- CuZnO$_2$, thin film exposing the (110) face, ~8 Å thick ({110} of the parent tetragonal lattice), outermost Cu replaced by Mg: r2SCAN meta-GGA ionisation energy 4.86 eV
- orthorhombic RuTiO$_4$ (Cmmm, #65), (010) slab, film thickness 6.7 Å: DFT (PBE) mean nearest-neighbour (NN) spacing 1.889 angstrom, film thickness measured between the outermost atomic centers 6.062 angstrom, separation of the closest pair of atoms 1.824 angstrom
- trigonal HfZrCrN$_3$ (P3m1, #156), neutral V$_{Cr}$ defect, simulation box of 24 atoms: rSCAN electronic DOS in a window of about ±0.4 eV centered on the Fermi energy 0.263 states/eV per atom, spin polarization near the Fermi level -4.18 %, M$_{tot}$ per cell 5.901 Bohr magnetons, maximum spin magnetic moment on a single atom 2.315 Bohr magnetons
- orthorhombic MgCoGeO$_4$ (Imma, #74): DFT (PBE) maximum spin magnetic moment on a single atom 2.537 Bohr magnetons
- orthorhombic ordered In$_{0.5}$Ga$_{0.5}$P$_{0.5}$As$_{0.5}$ (Pmn2$_1$, #31): DFT (PBE) calculated E$_g$^dir 0.275 eV
- monoclinic Tl$_2$Ti$_2$AsPSe$_{10}$ (Cm, #8), two-dimensional crystal, N = 2 layers: rev-vdW-DF2 cleavage energy 0.30 J/m2
- orthorhombic ordered Pb$_2$Hf$_{0.5}$Zr$_{0.5}$SnO$_6$ (Amm2, #38): DFT (PBE) (remark: doubtful: it includes the strain energy of another functional's geometry) E$_{form}$ -1.92 eV/atom
- tetragonal Sr$_2$H$_2$BrCl (P4mm, #99): DFT (PBE) m$_e$* 0.58 m_0
- monoclinic Na$_3$HF$_2$ (C2/m, #12): DFT (PBE) average volume per atom 13.3 Å3/atom
- hexagonal close-packed elemental ruthenium, (0001) slab, film thickness 17.0 Å: LDA (VWN) (remark: doubtful: it includes the strain energy of another functional's geometry) surface energy σ 3.20 J/m2
- orthorhombic Zr$_3$VO$_8$ (Immm, #71), (001) slab, film thickness 10.2 Å: DFT (PBE) (remark: doubtful) maximum spin magnetic moment on a single atom 1.270 Bohr magnetons
- rocksalt magnesium monosulfide, (001) slab, film thickness 15.5 Å: DFT (PBE) ionisation energy 5.50 eV
- monoclinic Al$_6$As$_5$P (Cm, #8), (010) slab, film thickness 18.1 Å: r2SCAN meta-GGA ionisation energy 5.66 eV
- monoclinic ordered W$_{0.75}$Mo$_{0.25}$STe (Pm, #6): r2SCAN+D3(BJ) direction-averaged hole mass m$_h$ (harmonic mean) 1.079 m_0
- tetragonal lithium hexafluoroplatinate(IV) (P4$_2$/mnm, #136), (001) slab, film thickness 13.7 Å: HSE06@PBE EA 3.91 eV
- tetragonal ordered Zn$_{0.5}$Cd$_{0.5}$Te (P$\bar{4}$m2, #115): r2SCAN meta-GGA G$_{Hill}$ 18.45 GPa, aggregate Young's modulus Y (VRH) 48.64 GPa, alloy formation enthalpy from the F$\bar{4}$3m parent compounds CdTe and ZnTe 12.78 meV atom⁻¹, Poisson's ratio (Hill) 0.318, polycrystalline longitudinal sound velocity 3.498 km s⁻¹, S-wave velocity of the polycrystalline material 1.806 km s⁻¹
- 3R-molybdenum(IV) sulfide (R3m, #160), two-dimensional crystal, N = 4 layers: PBE+D3(BJ) (remark: doubtful) ionisation energy 5.06 eV [experimental value: MoS2 (2H monolayer, P63/mmc): ionisation energy = 6.02 eV (monolayer, UPS)]
- trigonal Rb$_2$LiRhCl$_6$ (P$\bar{3}$m1, #164): r2SCAN meta-GGA (remark: doubtful: it includes the strain energy of another functional's geometry) E$_{form}$ -1.70 eV/atom
- orthorhombic Cs$_3$HF$_2$ (Immm, #71), neutral O$_{i}$ defect, vs. pure elements, 30 atoms/cell: MS2 (remark: doubtful: it includes the strain energy of another functional's geometry) formation energy -3.31 eV
- tellurium, thin film exposing the (0001) face, about 14 Å thick, with selenium in place of the outermost tellurium: PBEsol+D3(BJ) vacuum work function 5.01 eV
- Al5InP3As3 (Cm): HSE06 hybrid DFT calculated widest gap in the density of states around E$_F$ 1.944 eV, calculated gap between the highest occupied and lowest unoccupied levels 1.944 eV
- rhombohedral ordered Sn$_{0.25}$Si$_{0.75}$C (R3m, #160), neutral C$_{i}$ defect, vs. pure elements, 32 atoms/cell: DFT (PBE) formation energy 5.30 eV
- tetragonal SrPd$_2$As$_2$ (P4/nmm, #129), (100) slab, film thickness 6.7 Å: DFT (PBE) mean nearest-neighbour (NN) spacing 2.664 angstrom, film thickness measured between the outermost atomic centers 4.889 angstrom, separation of the closest pair of atoms 2.473 angstrom
- monoclinic ordered Zr$_{0.5}$Ti$_{0.5}$S$_2$ (P2$_1$/m, #11), neutral V$_{S}$ defect (next to 1 Ti and 2 Zr), vs. pure elements, 24 atoms/cell: PET-OMat-S (machine-learned potential) formation energy 1.86 eV
- rutile hafnium dioxide: GLLB-SC calculated E$_g$^dir 7.007 eV [experimental value: HfO2 (phase not stated): smallest direct gap = 5.9 eV]
- BiSbI6 (R3), sheet, 2 layers: r2SCAN+D3(BJ) ionisation energy 6.35 eV
- orthorhombic RuCoIrNiSi$_8$ (Pmm2, #25): DFT (PBEsol) mean Ir–neighbor distance (8 nearest neighbors) 2.448 angstrom
- orthorhombic VPtNi (Pmmm, #47): DFT (PBEsol) a-axis lattice constant 2.656 angstrom, b-axis lattice constant 3.591 angstrom, c 7.969 angstrom, mass density 13.31 g cm⁻³, mean nearest-neighbour (NN) spacing 2.539 angstrom, separation of the closest pair of atoms 2.436 angstrom
- trigonal SrAl$_2$Si$_2$ (P$\bar{3}$m1, #164), Zn$_{Al}$ defect, 1 out of 12: r2SCAN meta-GGA electronic DOS in a window of about ±0.4 eV centered on the Fermi energy 0.141 states/eV per atom
- orthorhombic ordered W$_{0.5}$Mo$_{0.5}$Si$_2$ (Cmmm, #65), neutral W$_{Mo}$ defect, vs. pure elements, 36 atoms/cell: SevenNet-l3i5 (machine-learned potential) formation energy 0.50 eV
- monoclinic ordered Hf$_{0.5}$Zr$_{0.5}$O$_2$ (P2$_1$/c, #14): DFT (PBE) (remark: doubtful: it includes the strain energy of another functional's geometry) E$_{form}$ -3.42 eV/atom
- ordered Hf$_{0.5}$Ti$_{0.5}$S$_2$, two-dimensional crystal: TPSS ionisation energy 6.19 eV